Calculated properties

[MACE-MPA-0 (machine-learned potential)] Pd3Au3Al2 (R-3m): mean atomic volume = 16.8 Å^3/atom
[r2SCAN meta-GGA] ZrTi3Si3Ge (Pm), (001) plane strained biaxially by +3.6%: mean atomic volume = 16.5 Å^3/atom
[r2SCAN meta-GGA] NdB6 (neodymium hexaboride) (Pm-3m): mean atomic volume = 10.1 Å^3/atom [lab value: volume = 10.05 Å³/atom (diffraction)]
[DFT (PBEsol)] MoTiN (Pmn21): mean atomic volume = 11.8 Å^3/atom
[r2SCAN meta-GGA] SrCdO2 (P4/mmm): mean atomic volume = 15.1 Å^3/atom
[r2SCAN meta-GGA] SmCuGa3 (I-4m2): mean atomic volume = 18.6 Å^3/atom [lab value: SmCuGa3 (I4mm): volume = 18.13 Å³/atom (293 K, diffraction)]
[MEAM (force field)] Mn3Co2Ni (P4/mmm): mean atomic volume = 11.5 Å^3/atom
[PET-OMAD-S (machine-learned potential)] Ba3SrMo4O16 (P1), (010) plane strained biaxially by -0.75%: mean atomic volume = 15.8 Å^3/atom
[PBE+D3(BJ)] 1T-TaSe2 (P-3m1): mean atomic volume = 21.0 Å^3/atom [lab value: TaSe2 (P63/mmc): volume = 21.58 Å³/atom (diffraction)]
[DFT (PBE)] MgO (magnesium oxide), +0.75% uniaxial strain parallel to [110]: mean atomic volume = 9.6 Å^3/atom [lab value: unstrained MgO (Fm-3m): volume = 9.34 Å³/atom (296 K, diffraction)]
[DFT (PBE)] GaAl2As3 (P3m1), (0001) plane strained biaxially by -1.2%: mean atomic volume = 23.2 Å^3/atom
[DFT-LDA] Pb2Sn2Se3S (I4/mmm), under 1 GPa pressure: mean atomic volume = 25.5 Å^3/atom
[DFT (PBE)] CdZnO2 (P3m1): mean atomic volume = 14.5 Å^3/atom
[SevenNet-l3i5 (machine-learned potential)] wurtzite aluminum antimonide: mean atomic volume = 30.3 Å^3/atom [lab value: AlSb (F-43m): volume = 28.86 Å³/atom (diffraction)]
[rigid-ion Morse (force field)] MgZn3O4 (P3m1), (0001) plane strained biaxially by -1%: mean atomic volume = 11.7 Å^3/atom
[DFT (PBEsol)] LiCuO (Cmme): mean atomic volume = 12.2 Å^3/atom [lab value: LiCuO (I4/mmm): volume = 11.50 Å³/atom (diffraction)]
[DFT (PBE)] Pd5CuSn6 (P-3m1): mean atomic volume = 20.5 Å^3/atom
[DFT (PBEsol)] LiScN2F2 (P21/c): mean atomic volume = 11.5 Å^3/atom
[PET-OMat-S (machine-learned potential)] ZrTi3O8 (Cmmm): mean atomic volume = 11.3 Å^3/atom
[DFT (PBEsol)] Co7PtPd6 (P4/mmm): mean atomic volume = 12.8 Å^3/atom
[GFN1-xTB (tight binding)] SiSn (Imm2): mean atomic volume = 27.2 Å^3/atom
[revPBE] Mo (Im-3m), started as Fmmm: mean atomic volume = 16.0 Å^3/atom [lab value: volume = 15.59 Å³/atom (diffraction)]
[DFT-LDA] In3CuSn (Cm): mean atomic volume = 22.1 Å^3/atom
[r2SCAN meta-GGA] kesterite CZTS, (001) plane strained biaxially by +3%: mean atomic volume = 20.2 Å^3/atom [lab value: unstrained Cu2ZnSnS4 (I-4): volume = 20.02 Å³/atom (293 K, diffraction)]
[r2SCAN meta-GGA] InGa2N3 (P3m1): mean atomic volume = 12.8 Å^3/atom
[PET-OMAD-S (machine-learned potential)] Nb2AsP (Cm), -2% uniaxial strain along [100]: mean atomic volume = 16.2 Å^3/atom
[DFT (PBEsol)] θ-dinickel silicide (P63/mmc), under 10 GPa pressure: mean atomic volume = 10.2 Å^3/atom [lab value: Ni2Si (P63/mmc) at ambient pressure: volume = 10.22 Å³/atom (diffraction)]
[rev-vdW-DF2] CuGaO2 (Cmc21), +0.5% biaxial strain in the (001) plane: mean atomic volume = 11.8 Å^3/atom [lab value: unstrained CuGaO2 (R-3m): volume = 11.32 Å³/atom (diffraction)]
[r2SCAN meta-GGA] NaTaO3 (Pnma): mean atomic volume = 12.8 Å^3/atom [lab value: volume = 11.74 Å³/atom (diffraction)]
[rigid-ion Morse (force field)] SnO2 (tin dioxide) (P42/nmc), under 2 GPa pressure: mean atomic volume = 11.6 Å^3/atom [lab value: SnO2 (P42/mnm) at ambient pressure: volume = 11.92 Å³/atom (diffraction)]
[SevenNet-l3i5 (machine-learned potential)] WC (Cmcm), -1.2% uniaxial strain along [100]: mean atomic volume = 11.0 Å^3/atom [lab value: unstrained WC (P-6m2): volume = 10.38 Å³/atom (300 K, diffraction)]
[r2SCAN meta-GGA] wurtzite indium arsenide (P63mc): mean atomic volume = 28.5 Å^3/atom [lab value: InAs (F-43m): volume = 27.79 Å³/atom (diffraction)]